Computed values

DD-r2SCANH with spin-orbit coupling gives CaNb2O(P4O13)(P2O7) (C2/m) a calculated band gap Eg of 4.3 eV.

hybrid DFT (HSE06) predicts that Hf2N2S (Immm) has an a-axis lattice thermal conductivity at 300 K (BTE, HSE06) of 20.23 W/(m K), a bb component of the lattice thermal conductivity tensor at 300 K (BTE with HSE06 force constants) of 18.65 W/(m K), a phonon thermal conductivity along c at 300 K from Boltzmann transport calculations with the HSE06 hybrid functional of 8.45 W/(m K), a phonon mean free path at 50% cumulative lattice thermal conductivity at 300 K (BTE, HSE06) of 72.7 nm, an isotropic average of κl at 300 K in the absence of isotopic disorder (HSE06 Boltzmann transport calculation) of 15.89 W/(m K) and a 4ph share of the total scattering rate of heat-carrying phonons at 300 K (HSE06 phonon BTE) of 10.9 %.

hybrid DFT (HSE06) gives IrSbTe (P213) a calculated band gap Eg of 1.2 eV.

DFT (r2SCAN) predicts that Tl3MnO4 (P63) has a mean atomic volume of 21 Å³ per atom.

hybrid DFT (HSE06) gives SrLaAlO4 (Cmcm) a mean atomic volume of 13 Å³ per atom.

r2SCANh, of the electrons alone, at long wavelengths gives Sr3Ge2O7 (I4/mmm) an optical birefringence of 0.008 and a refractive index of 1.933.

DFT (r2SCAN) predicts that TlSr2BiO6 (C2/m) has a magnetic moment per atom of 0.0 Bohr magnetons per atom.

HSEsol predicts that Bi2Ge3O9 (P63/m) has a mean atomic volume of 15 Å³ per atom. In experiments on it, the volume is 14.86 Å³/atom (diffraction).

r2SCAN+rVV10 gives HfTeS (P3m1) a transport spin polarisation Pt (negative for minority spin) of 0.00 %, a root-mean-square Fermi speed ⟨v_F²⟩^(1/2) of 2.17 10⁵ m/s, a minimum plasma frequency over all directions of 0.11 eV, a best-axis ρλ product of 921.5 10⁻¹⁶ Ω m², an ωp (E ∥ a) of 0.37 eV and an intraband plasma frequency for b-axis polarisation of 0.37 eV.

hybrid DFT (HSE06) predicts that MgTa2O6 (P42/mnm) has a calculated band gap Eg of 4.4 eV. When it is measured, the optical gap is 4.28 eV (at an unstated temperature, from the absorption edge in transmission, on a single crystal).

perturbation theory (r2SCAN) gives ScNbNi2Sn2 (R3m) an electronic dielectric constant supplied to AMSET of 20.9.

r2SCAN+DMFT at 600 K with J = 1.1 eV and a fixed double counting gives Mn3CoSi4 (R3) (j: 1.1, double counting: fixed, bands: r2scan, kelvin: 600) a resistivity change with the assumed scattering rate scaled by 0.1 of 10 % and a paramagnetic DMFT electronic thermal conductivity at 600 K of 6.0 W/(m K).

r2SCAN+rVV10 predicts that Pd8Se (I4/mmm) has a spectral width of the hyperbolic region of 0.00 eV, a C* (CIE L*C*h) of 4, a L* of 87, an a* of 0.00, a CIE 1976 colour parameter b* of 4 and a minimum plasma energy over polarizations of 3.85 eV.

DFT (r2SCAN) gives SrRu2Ge2 (I4/mmm) a shear modulus of 57 GPa and a Young's modulus of elasticity of 140 GPa.

PBEsol, with independent particles predicts that Cr2Ru (I4/mmm) (gap: HSE06) has a layer thickness d (OD = 3, λ = 193 nm) of 43 nm, a n_film(193 nm) of 0.85 and a film extinction coefficient at 193 nm of 2.64.

DFT (r2SCAN) gives Mg3TeSe2 (Cc) a maximum directional lattice thermal conductivity at 300 K from the Boltzmann transport equation with r2SCAN of 11.27 W/(m K).